{"formula": "FeCo2Al3", "sg": "P4/mmm", "xc": "DFT (LDA)", "net magnetization [Bohr magnetons per atom]": 0.00}
{"formula": "Mn₄CuTe₈", "sg": "F-43m", "xc": "HSE03", "net magnetization [Bohr magnetons per atom]": 1.02}
{"formula": "VCu3", "sg": "Pm-3m", "xc": "DFT-PBEsol", "net magnetization [Bohr magnetons per atom]": 0.75}
{"formula": "hcp Co", "sg": "P63/mmc", "xc": "HISS", "net magnetization [Bohr magnetons per atom]": 2.00, "observed": "saturation moment per atom = 1.72 μB (from saturation magnetisation)"}
{"formula": "VPt₂S₆", "sg": "R-3", "case": "spins antiparallel between neighbouring (10-11) planes", "xc": "HISS", "remark": "doubtful: the run may have ended in a false, metastable or unconverged electronic or spin state", "net magnetization [Bohr magnetons per atom]": 0.03}
{"formula": "MnV₂O₂F₈", "sg": "C2/m", "case": "at 1 gigapascals", "xc": "r²SCANh", "net magnetization [Bohr magnetons per atom]": 0.38}
{"formula": "MnAl₂Ge", "sg": "Cmcm", "case": "ε_biax = -3% in the (010) plane", "xc": "DFT-r2SCAN", "net magnetization [Bohr magnetons per atom]": 0.23}
{"formula": "TaCo", "sg": "Pm-3m", "case": "-1% biaxial strain in the (001) plane", "xc": "DFT (LDA)", "remark": "not the ground state", "net magnetization [Bohr magnetons per atom]": 0.00}
{"formula": "FeCo₅Mg₂", "sg": "I4/mmm", "xc": "DFT-PBEsol", "net magnetization [Bohr magnetons per atom]": 1.15}
{"formula": "BaOsFeO₆", "sg": "P312", "xc": "DFT-PBEsol", "remark": "doubtful", "net magnetization [Bohr magnetons per atom]": 0.00}
{"formula": "TiFe2Ge", "sg": "Fm-3m", "case": "on the lattice of HfFe2Ge", "xc": "DFT-r2SCAN", "remark": "doubtful: the run may have ended in a false, metastable or unconverged electronic or spin state", "net magnetization [Bohr magnetons per atom]": 0.79}
{"formula": "TiBrI2", "sg": "Ama2", "case": "+3% uniaxial strain along [010]", "xc": "r²SCAN+D3(BJ)", "net magnetization [Bohr magnetons per atom]": 0.25}
{"formula": "Fe₇Pt₂Co₅", "sg": "P4/mmm", "xc": "DFT-r2SCAN", "net magnetization [Bohr magnetons per atom]": 2.18}
{"formula": "ZrMn₂Zn₃", "sg": "P4/mmm", "xc": "DFT (LDA)", "net magnetization [Bohr magnetons per atom]": 0.00}
{"formula": "Sr₂OsRhO₆", "sg": "R-3", "xc": "optB88-vdW", "net magnetization [Bohr magnetons per atom]": 0.28}
{"formula": "NiWO4", "sg": "P2/c", "case": "+2% biaxial strain in the (010) plane", "xc": "vdW-DF2", "net magnetization [Bohr magnetons per atom]": 0.33}
{"formula": "TaCo₄Cu", "sg": "F-43m", "case": "ε_biax = +1.5% in the (001) plane", "xc": "DFT-PBEsol", "remark": "doubtful", "net magnetization [Bohr magnetons per atom]": 0.46}
{"formula": "Ba₂LaRuO₆", "sg": "R-3", "case": "uniaxial strain ∥ [1-100]: +0.8%", "xc": "DFT-HSE06", "net magnetization [Bohr magnetons per atom]": 0.30}
{"formula": "AlB2-type CrB₂", "case": "ε_biax = +3% in the (0001) plane", "xc": "DFT-r2SCAN", "net magnetization [Bohr magnetons per atom]": 0.69}
{"formula": "Ca₂FeIr₄Ge₃", "sg": "P-4m2", "xc": "DFT-r2SCAN", "net magnetization [Bohr magnetons per atom]": 0.36}
{"formula": "Ti", "sg": "Pm-3n", "xc": "mTASK", "net magnetization [Bohr magnetons per atom]": 1.06}
{"formula": "UAuSb₂", "sg": "P4/nmm", "xc": "DFT-HSE06", "remark": "not the ground state", "net magnetization [Bohr magnetons per atom]": 0.70, "observed": "saturation moment per atom = 0.2 μB (1.9 K, spontaneous magnetization)"}
{"formula": "IrNi₅", "sg": "C2/m", "case": "uniaxial strain ∥ [001]: -1.6%", "xc": "DFT-PBEsol", "net magnetization [Bohr magnetons per atom]": 0.48}
{"formula": "Co2AuSn", "sg": "P4/mmm", "case": "+2% biaxial strain in the (100) plane", "xc": "DFT-PBEsol", "net magnetization [Bohr magnetons per atom]": 0.31}
{"formula": "CoPd₅", "sg": "P-6m2", "case": "+1.6% biaxial strain in (0001), no Poisson relaxation", "xc": "vdW-DF", "net magnetization [Bohr magnetons per atom]": 0.53}
{"formula": "Ti₂Re₂S₇Se", "sg": "P3m1", "case": "at 2 gigapascals", "xc": "r²SCAN+D3(BJ)", "net magnetization [Bohr magnetons per atom]": 0.10}
{"formula": "PuPt₅", "sg": "R3m", "xc": "PBEsol+SOC", "net magnetization [Bohr magnetons per atom]": 0.00}
{"formula": "Ti2VS2Se4", "sg": "P3m1", "case": "on the lattice of Nb2VS2Se4", "xc": "HSE06+D3(BJ)", "net magnetization [Bohr magnetons per atom]": 0.11}
{"formula": "Cs₂MnF₂Cl₄", "sg": "I4/mmm", "xc": "DFT-HSE06", "net magnetization [Bohr magnetons per atom]": 0.33}
{"formula": "HfZr₃Co₄Pt₄In₄", "sg": "P-43m", "xc": "DFT-PBEsol", "net magnetization [Bohr magnetons per atom]": 0.31}
{"formula": "FeNiAg₂", "sg": "P4mm", "case": "using the FeNiCu₂ cell parameters", "xc": "optPBE-vdW", "net magnetization [Bohr magnetons per atom]": 0.72}
{"formula": "Ir₄Co₅Ni", "sg": "P4/mmm", "xc": "BEEF-vdW", "net magnetization [Bohr magnetons per atom]": 0.81}